Simulation summary

| crystal | space group | system | functional | result | experimental value |
|---|---|---|---|---|---|
| GeN₄SiSn | Pm, No. 6 | applied [010]–[001] shear of +3.6% | DFT-PBE | elastic strain energy 2.502 meV per atom; shear stress component 1.673 GPa | - |
| Nb₂O₆SrTa | Amm2, No. 38 | - | MACE-MPA-0 (machine-learned potential) | isotropic shear modulus μ (Hill approximation) 52.47 GPa; polycrystalline Young's modulus (Hill) 139.8 GPa | - |
| MgTiO3 | C2/m | +3% biaxial strain in the (001) plane | DFT-PBEsol | mean atomic volume 11 Å³/atom | unstrained MgTiO3 (R-3): volume = 10.25 Å³/atom (diffraction) |
| Ga₂InN₄Sc | P3m1, No. 156 | +1% [0001] uniaxial strain | HSEsol | calculated minimum vertical band gap 2.164 eV | - |